First-principles data

Formula; Space group; Case; Functional; Formation energy per atom [eV/atom]; observed
Kurrol's salt (sodium metaphosphate); #14; -; r2SCAN; -2.40; NaPO3 (phase not stated): formation enthalpy -1207 kJ/mol (298.15 K)
Ni₃(BO₃)₂ (trinickel diborate); #58; -; r2SCAN; -1.81; -
AgO (argentic oxide); #131; spin polarisation off; PBE; -0.10; AgO (P21/c): formation enthalpy -12 kJ/mol (at 298 K)
LuMgV₂O₆; #4; -; r2SCAN+U; -2.97; -
LiMo₂O₄; #74; -; r2SCAN+U; -2.02; -
MnCoRhSi; #216; -; PBE; -0.46; -
MnO₂ (manganese(IV) oxide); #84; -; r2SCAN; -1.97; MnO2 (pyrolusite, P42/mnm): formation enthalpy -124.2 kcal/mol (298 K)
RaMn2Bi2; P-3m1; -; r2SCAN; -0.44; -